First-principles data

At the PW91 level, AlLa$_6$Mg (P4/mmm, #123) (uniaxial [001] strain of +3%, laterally clamped) shows a density of states within about 0.2 eV of the Fermi level of 1.348 states/eV per atom.
According to GFN1-xTB (tight binding), MoWNbS$_6$ (Cm, #8) (biaxially strained by +1.5% in the (010) plane) has a density of states within about 0.2 eV of the Fermi level of 0.634 states/eV per atom, an energy relative to the unstrained cell of 2.801 meV/atom and a mean in-plane stress, positive in tension of 1.637 GPa.
In experiments on HfN (Fm-3m), the Poisson's ratio is 0.28 (sound velocity). In experiments on HfN (rock salt, Fm-3m), the shear modulus is 174 GPa and the Young's modulus is 498 GPa (orientation average from single-crystal elastic constants). According to PBEsol, HfN (P6$_3$/mmc, #194) has a density of states within about 0.2 eV of the Fermi level of 0.261 states/eV per atom, a shear modulus (Hill average) of 178.1 GPa, a Young's modulus (Hill average) of 440.7 GPa, an energy relative to the rocksalt structure of 23.35 meV/atom, a Poisson's ratio (Hill average) of 0.237 and a longitudinal speed of sound in a polycrystal of 6.078 km/s.
At the vdW-DF-C09 level, Cu$_2$AgPt (R$\bar{3}$m, #166) (+1.6% [0001] uniaxial strain) shows a density of states within about 0.2 eV of the Fermi level of 0.365 states/eV per atom.
At the AM05 level, RhRu (P2/m, #10) shows a density of states within about 0.2 eV of the Fermi level of 1.050 states/eV per atom.
At the PBEsol level, NiCo$_2$Mn (Pmm2, #25) shows a density of states within about 0.2 eV of the Fermi level of 1.530 states/eV per atom, a mean Fermi velocity of 1.794 10⁵ m/s, a spin polarisation near the Fermi level of 16.92 % and a largest spin moment on one atom of 2.254 μB.
At the PW91 level, TaMoS4 (Cm) (+0.75% biaxial strain in the (100) plane) shows a density of states within about 0.2 eV of the Fermi level of 0.445 states/eV per atom.
At the PBE level, Mn$_2$HgSSe$_2$ (Imm2, #44) (at the lattice parameters of HgZn$_2$SSe$_2$) (remark: doubtful) shows a density of states within about 0.2 eV of the Fermi level of 0.163 states/eV per atom and a spin polarisation near the Fermi level of -13.50 %.
At the PBEsol level, Fe$_2$BiScO$_6$ (R3, #146) (spin polarization neglected) shows a density of states within about 0.2 eV of the Fermi level of 0.951 states/eV per atom.
At the r2SCAN level, ordered W$_{0.5}$Mo$_{0.5}$ (Cmmm, #65) (biaxially strained by -1% in the (010) plane) shows a density of states within about 0.2 eV of the Fermi level of 0.471 states/eV per atom, a mean Fermi velocity of 8.073 10⁵ m/s, an energy relative to the unstrained cell of 5.011 meV/atom and a mean in-plane stress, positive in tension of -5.260 GPa.
At the WC level, a 2D sheet of ordered NbPtS$_2$Te$_{1.5}$Se$_{0.5}$ shows a density of states within about 0.2 eV of the Fermi level of 0.551 states/eV per atom.
According to PBE, GeSi$_3$C (R3m, #160) (biaxially strained by +2.4% in the (0001) plane) has a density of states within about 0.2 eV of the Fermi level of 0.068 states/eV per atom, an energy relative to the unstrained cell of 10.97 meV/atom and a mean in-plane stress, positive in tension of 4.377 GPa.
According to r2SCAN, ZrWC2 (P-6m2) has a density of states within about 0.2 eV of the Fermi level of 0.581 states/eV per atom and a mean Fermi velocity of 3.064 10⁵ m/s.
At the WC level, Pb2ZrTaO6 (P4/mmm) (-1.5% biaxial strain in the (001) plane) shows a density of states within about 0.2 eV of the Fermi level of 0.419 states/eV per atom, an energy relative to the unstrained cell of 7.879 meV/atom and a mean in-plane stress, positive in tension of -6.206 GPa.
At the BLYP level, Ru$_3$MoV$_2$Si$_3$ (Amm2, #38) shows a density of states within about 0.2 eV of the Fermi level of 1.144 states/eV per atom.
According to r2SCAN, IrAl$_3$ (P6$_3$/mmc, #194) has a density of states within about 0.2 eV of the Fermi level of 0.269 states/eV per atom.
At the r2SCAN level, delta1-MoN (under biaxial strain of +2.4% in the (0001) plane, other dimensions fixed) shows a density of states within about 0.2 eV of the Fermi level of 0.569 states/eV per atom, a mean Fermi velocity of 6.034 10⁵ m/s, an energy relative to the unstrained cell of 27.79 meV/atom and a mean in-plane stress, positive in tension of 17.47 GPa.
According to PBE, WRu2Co (P4/mmm) has a density of states within about 0.2 eV of the Fermi level of 0.867 states/eV per atom and a mean Fermi velocity of 3.919 10⁵ m/s.
Measurements on Au (Fm-3m) find a Young's modulus of 77 GPa (298 K, commercially pure), a C11 of 192.9 GPa (single crystal), a C12 of 163.1 GPa (fcc, 300 K) and a C44 of 42 GPa (fcc, 298 K). According to PBEsol, face-centered cubic Au has a density of states within about 0.2 eV of the Fermi level of 0.295 states/eV per atom, a mean Fermi velocity of 13.08 10⁵ m/s, a Young's modulus (Hill average) of 74.11 GPa, an elastic constant C11 of 181.2 GPa, an elastic constant C12 of 160.7 GPa and an elastic constant C44 of 47.55 GPa.
At the PBE level, GaAlNAs (R3m) (-1% uniaxial strain along [0001]) shows a density of states within about 0.2 eV of the Fermi level of 0.143 states/eV per atom, an energy relative to the unstrained cell of 1.054 meV/atom and a uniaxial stress, positive in tension of -1.855 GPa.
When FeTe (P4/nmm) is measured, the ordered moment is 2.3 μB (for Fe, approximate). According to LDA, tetragonal FeTe has a density of states within about 0.2 eV of the Fermi level of 1.094 states/eV per atom, a mean Fermi velocity of 2.403 10⁵ m/s, a spin polarisation near the Fermi level of -44.11 % and a largest spin moment on one atom of 1.381 μB.
According to PBE+D3(BJ), Li (P6$_3$/mmc, #194) has a density of states within about 0.2 eV of the Fermi level of 0.472 states/eV per atom and a mean Fermi velocity of 7.596 10⁵ m/s.
At the PBE level, Ni$_2$PtMn (Pmm2, #25) (biaxially strained by -2.4% in the (010) plane) shows a density of states within about 0.2 eV of the Fermi level of 0.882 states/eV per atom, a spin polarisation near the Fermi level of 1.39 %, a largest spin moment on one atom of 3.346 μB, an energy relative to the unstrained cell of 12.48 meV/atom and a mean in-plane stress, positive in tension of -7.053 GPa.
At the PBE level, TiIr3Si3Ge (Pm) shows a density of states within about 0.2 eV of the Fermi level of 0.488 states/eV per atom.
According to LDA, Ni3PtSi4 (Pm) (+4.5% shear strain between [100] and [010]) has a density of states within about 0.2 eV of the Fermi level of 0.307 states/eV per atom.
At the vdW-DF-cx level, Sn$_2$Pd$_2$CuAg$_3$ (Pm, #6) shows a density of states within about 0.2 eV of the Fermi level of 0.354 states/eV per atom.
At the r2SCAN level, NiCu2Al (F-43m) (at 6 GPa) shows a density of states within about 0.2 eV of the Fermi level of 0.374 states/eV per atom and a mean Fermi velocity of 8.525 10⁵ m/s.
According to PBEsol, NiFe$_3$O$_4$ (Pmmm, #47) (biaxially strained by +1% in the (001) plane) (remark: doubtful) has a density of states within about 0.2 eV of the Fermi level of 0.736 states/eV per atom, a spin polarisation near the Fermi level of -82.51 % and an energy relative to the unstrained cell of 0.794 meV/atom.
According to PBE+rVV10L, Ru$_3$Ge (Pm$\bar{3}$m, #221) (at the lattice parameters of Fe$_3$Ge) has a density of states within about 0.2 eV of the Fermi level of 1.369 states/eV per atom and a mean Fermi velocity of 3.119 10⁵ m/s.
At the WC level, Fe$_2$MoB$_4$ (Immm, #71) (biaxially strained by +2.25% in the (100) plane) shows a density of states within about 0.2 eV of the Fermi level of 0.518 states/eV per atom, a spin polarisation near the Fermi level of -58.46 % and a largest spin moment on one atom of 0.778 μB.
According to LAK, Mn$_2$P (P$\bar{6}$2m, #189) (spin polarization neglected) has a density of states within about 0.2 eV of the Fermi level of 1.019 states/eV per atom.
According to PBE+D3(BJ), SnInCu$_6$ (P4/mmm, #123) (under biaxial strain of +1% in the (001) plane, other dimensions fixed) has a density of states within about 0.2 eV of the Fermi level of 0.297 states/eV per atom and a mean in-plane stress, positive in tension of 2.600 GPa.